First-principles data

Within GGA-PBE, lithium zinc phosphide (LiZnP) (space group F-43m) is found to have a V/N of 15.8 Å³/atom. In the lab, it shows a volume of 16.08 Å³/atom (diffraction).

Within r²SCAN, rock-salt silver chloride is found to have a V/N of 21.3 Å³/atom. Measurements on it find a volume of 21.33 Å³/atom (diffraction).

Within r²SCAN, ScCu4B (space group R3m) is found to have a V/N of 11.8 Å³/atom.

Within r2SCAN+U, FeB2O3F2 (space group Cm) is found to have a V/N of 10.1 Å³/atom.

Within r2SCAN+U, KLi2MnF6 (space group P-1) is found to have a V/N of 12.4 Å³/atom.

Within rev-vdW-DF2, (HClO)(Cl2)·H2O (space group Cm) is found to have a V/N of 17.2 Å³/atom.

K2Pt (space group I4/mcm) was studied in r2SCAN+rVV10, where its V/N equals 31.0 Å³/atom.

Within HSEsol, aluminum selenide (Al2Se3) (space group Cmc2_1) is found to have a V/N of 24.7 Å³/atom. Measurements on Al2Se3 (Cc) find a volume of 24.63 Å³/atom (diffraction).